DFT results

compound; symmetry; system; functional; remark; result; measured
AlP; P63mc; on the lattice of AlAs; PBEsol; without LO-TO splitting; highest-frequency Γ mode without LO–TO splitting 378 1/cm; -
RuCuAl2; Cmmm; -; SevenNet-l3i5 (machine-learned potential); -; "arithmetic mean of the Voigt and Reuss shear moduli 48.76 GPa; Young's modulus (Voigt–Reuss–Hill average) 130.7 GPa; polycrystalline Poisson's ratio ν (Hill average) 0.341; polycrystalline longitudinal sound velocity 6.022 km s⁻¹; transverse sound velocity vt of the polycrystalline aggregate 2.960 km s⁻¹; Debye temperature from elastic constants 390.3 K"; -
Sm2Fe15Ga2C3; R-3m; -; PBE; -; cell volume per atom 12.6 Å3/atom; -
HfZrN2; P4/mmm; -0.8% biaxial strain in the (001) plane; PBE; -; lowest optical phonon frequency at Γ (imaginary shown as negative) 173.7 1/cm; -
BaTiS3; R3m; -; LDA; -; cell volume per atom 21.1 Å3/atom; BaTiS3 (P63/mmc): volume = 22.92 Å³/atom (diffraction)
Sr2TiNbO6; P4/mmm; -; MACE-MPA-0 (machine-learned potential); -; "arithmetic mean of the Voigt and Reuss shear moduli 90.18 GPa; Young's modulus (Voigt–Reuss–Hill average) 230.5 GPa; elastic stiffness constant C11 331.1 GPa; elastic stiffness constant C12 92.76 GPa; elastic stiffness constant C13 97.53 GPa; elastic stiffness constant C33 318.7 GPa"; -
BaSrTi2O6; P4/mmm; -; PET-OMat-S (machine-learned potential); -; cell volume per atom 12.7 Å3/atom; -
β-NbNO; -; +3% biaxial strain in the (001) plane, other dimensions held; r2SCAN+rVV10; -; calculated Eg (direct) 1.989 eV; NbNO (P21/c): band gap = 2.1 eV (film)